Simulation summary

According to r2SCAN, Fe$_3$Co$_4$Ge (Im$\bar{3}$m, cubic) has a bulk elastic modulus of 200 GPa.

According to HSE06, CaSb2Se2F4 (I4/mmm) has a calculated E$_g$^dir of 1.99 eV.

According to a search for hops corrected in HSE06 (with a learned potential, which alone relaxed some or all structures), Lu$_3$B$_5$O$_{12}$ (Pmna, orthorhombic) (ion: Cu, by: interstitial, directions: 1) has a HSE06 migration barrier of interstitial Cu along the lowest-energy path of 3.09 eV.

According to r2SCAN, the (101) surface plane of melilite-type strontium zinc silicate has a surface energy of 1.0 J/m^2.

According to DD-r²SCANH with spin-orbit coupling, CaGe7P10 (P1) has a calculated E$_g$ of 1.4 eV.

At the r²SCAN, against HSE06's band edges level, a Mg atom occupying a Ge lattice site ($\mathrm{Mg_{Ge}}$) in In$_4$GeS$_4$ (Pa$\bar{3}$, cubic) shows a donor level below the CBM of 1.28 eV, an acceptor level above the VBM of 0.73 eV and a deepest defect level measured from the nearest band edge of 0.73 eV.

Experiment gives BiB3O6 (C2) a band gap of 4.55 eV (single crystal). At the G0W0 with spin-orbit coupling level, BiBO (C2, monoclinic) shows a calculated E$_g$ of 5.8 eV.

In experiments on CaAl2O4 (P21/c), the volume is 12.76 Å³/atom (diffraction). At the r²SCAN+rVV10 level, monocalcium aluminate (P2$_1$/m, monoclinic) shows a cell volume per atom of 10 Å^3/atom.

According to PBEsol, the (011) surface of Zr3ZnN (Cmcm) has a workfunction of 3.6 eV.

At the r²SCAN+U ΔSCF, scaled to measurement level, yavapaiite-type BaGe(PO$_4$)$_2$ shows an estimated lowest 4f→5d absorption energy of Ce³⁺ of 4.06 eV.

At the r²SCAN+U level, Mg$_2$FeAlTi$_2$(PO$_4$)$_6$ (R3, rhombohedral) shows a calculated E$_g$ of 2.8 eV.

At the HSE06 level, CuGeON (Pmc21) shows a net spin moment of 0.0 μ_B/atom.